- MoZr4N5 (#166): PBEsol+DMFT largest long-lived d-shell local moment in the paramagnetic state 0.341 μ_B, maximum instantaneous local moment of a d shell 1.714 μ_B, mass enhancement m*/m 1.141
- C2F3N (#36), at a pressure of 3 GPa: LDA atomic volume 11.1 Å³ per atom
- Mn3Fe5 (#139): PBEsol shear sound speed (polycrystalline) 3.498 km/s, Θ_D (elastic) 529.1 K
- Zn2AgLa (#225), in the unit cell of ZrAgZn2: r2SCAN density of states within about 0.2 eV of the Fermi energy 0.269 states/eV per atom, mean carrier speed at the Fermi energy 5.870 10⁵ m/s
- GaPt6Pd2 (#44): TASK calculated bandgap 0.00 eV
- TaNb2S3Se3 (P3m1): HSE06+D3(BJ) (remark: doubtful: it includes the strain energy of another functional's geometry) formation energy from the elements -1.04 eV/atom
- hexagonal InNi3: LDA density of states within about 0.2 eV of the Fermi energy 1.263 states/eV per atom, degree of spin polarisation around E_F -23.43 %, max. atomic spin moment m_s 0.126 μ_B
- VPtS3Se (P3m1), spins ferromagnetic: rev-vdW-DF2 formation energy from the elements -0.64 eV/atom
- AlLiCs2H6 (#225): HSE06 electron effective mass m* 0.43 m₀
- Ga2Zr5C3 (#166): PET-MAD-S 1.6 (machine-learned potential) lowest zone-centre optic mode frequency (negative when imaginary) 59.88 cm-1
- tetragonal WO3 (#130), uniaxially strained by -1.5% along [001]: r2SCAN (remark: doubtful: the cell's symmetry or starting geometry may have kept it from a lower structure) atomic volume 13.9 Å³ per atom; vs experimental value: unstrained WO3 (P4/ncc): volume = 13.74 Å³/atom (diffraction)
- SnSeO (#144): MACE-MPA-0+D3(BJ) (machine-learned potential) atomic volume 24.6 Å³ per atom
- ZnCl2 (#166): rev-vdW-DF2 atomic volume 21.1 Å³ per atom; vs experimental value: ZnCl2 (P21/c): volume = 25.10 Å³/atom (diffraction)
- Zn5Ag (#189): LAK density of states within about 0.2 eV of the Fermi energy 0.142 states/eV per atom
- SrPbPBr (#160), uniaxially strained by +0.5% along [1-100]: r²SCAN+rVV10 calculated direct gap E_g,dir 1.694 eV
- rhombohedral S (R-3), at 1 GPa: rev-vdW-DF2 electron effective mass m* 0.69 m₀
- WNb6TaC4 (#156), (0001) in-plane biaxial strain of -0.5%: PBEsol+DMFT largest long-lived d-shell local moment in the paramagnetic state 0.056 μ_B, maximum instantaneous local moment of a d shell 1.685 μ_B, mass enhancement m*/m 1.059
- SNF3 (#62), at a pressure of 6 GPa: rev-vdW-DF2 electron effective mass m* 0.76 m₀
- Ag7PrO12 (#204): OFR2 density of states within about 0.4 eV of the Fermi energy 0.333 states/eV per atom
- Pt3NbS8 (#164): r²SCAN+rVV10 density of states within about 0.4 eV of the Fermi energy 0.176 states/eV per atom
- PbGe2Si5 (#25): B1WC absorption edge at α = 10 μm⁻¹ 2.206 eV, reflectance (589 nm) 39.98 %, refractive index at a wavelength of 589 nm 4.410, extinction coefficient k at 589 nm 0.354, refractive index at a wavelength of 193 nm 1.155, extinction coefficient k at 193 nm 2.977
- InAlAgLiS4 (#82): SCAN calculated direct gap E_g,dir 2.391 eV
- MgGaZn2 (#51): r2SCAN density of states within about 0.2 eV of the Fermi energy 0.293 states/eV per atom
- SnGe3Pb6 (#44): MS0 (remark: doubtful: it includes the strain energy of another functional's geometry) formation energy from the elements 0.19 eV/atom
- beta-brass (ZnCu), +1.5% biaxial (111) strain at constant perpendicular cell length: PBEsol (remark: without LO-TO splitting) highest-frequency Γ mode without LO–TO splitting 208 cm-1
- Ga5InP2As4 (#156): N12 (remark: doubtful: the gap is so narrow that the bands may be inverted) hole eff. mass (directional harmonic avg.) 0.149 m₀
- NbPb2O4 (#139): r2SCAN mass per unit volume 8.968 g/cm3, nearest-neighbor distance averaged over all atoms 2.142 angstrom, unit-cell parameter a 4.007 angstrom, unit-cell parameter c 13.17 angstrom, mean Pb-site bond distance (CN = 9) 2.823 angstrom
- Pd2Se3 (#148): PET-OMAD-S (machine-learned potential) formation energy from the elements -0.30 eV/atom
- PtFe2 (#227), spin-parallel state: LDA+SOC net spin moment 1.56 Bohr magnetons per atom
- Cs6OSe2 (#164): LDA atomic volume 34.2 Å³ per atom
- BiSn4Nb4Sb3 (#107): PET-OMat-S (machine-learned potential) lowest zone-centre optic mode frequency (negative when imaginary) 59.88 cm-1
- La2Ni4ZnGa3 (P-4m2): r2SCAN atomic volume 17.3 Å³ per atom